Ni5B2 (C2/c), pH: 3 by a Pourbaix diagram (r2SCAN, with tabulated energies of ions and oxides) -> energy above the Pourbaix hull at pH = 3 and E = 0 V 0.94 eV per atom, fraction of atoms, not counting oxygen and hydrogen, that pass into solution or the gas phase at pH 3 and a potential of 0 V 100 %, volume of O-bearing solid corrosion products normalized to the volume of material consumed (pH 3, 0 V) 0.0